Formula; Space group; Case; Functional; Volume [Å³ per atom]; experiment
1T-Nb2CS2; P-3m1, no. 164; pressure: 1.5 GPa; rev-vdW-DF2; 16; Nb2CS2 (P-3m1) at ambient pressure: volume = 15.82 Å³/atom (diffraction)
TiNi2Al; Fm-3m; -; TM; 12; -
RhBiS; P213; at 3 GPa; PBEsol; 19; -
CsRb3Zn2Sn2; Pm, no. 6; -; LDA; 36; -
Nb4Fe2NiPtSn4; I-4, no. 82; -; AM05; 18; -
ZrNbAl6; Amm2; -; PET-MAD-S 1.6 (machine-learned potential); 16; -
MnFeRhGe; F-43m, no. 216; -; PBEsol; 12; -
GaSbSe; Cm, no. 8; pressure: 4 GPa; r2SCAN+rVV10; 26; -
Ta2WMoN4; P3m1, no. 156; pressure: 8 GPa; r2SCAN-L; 10; -
Ga4AlN2As3; R3m, no. 160; biaxially strained by +2% in the (0001) plane; PBEsol; 18; -
GaSCl; Amm2; +0.75% biaxial strain in the (001) plane; r2SCAN+D3(BJ); 26; -
Cu2ZnGeSTe3; Amm2; -; PET-MAD-S 1.6 (machine-learned potential); 25; -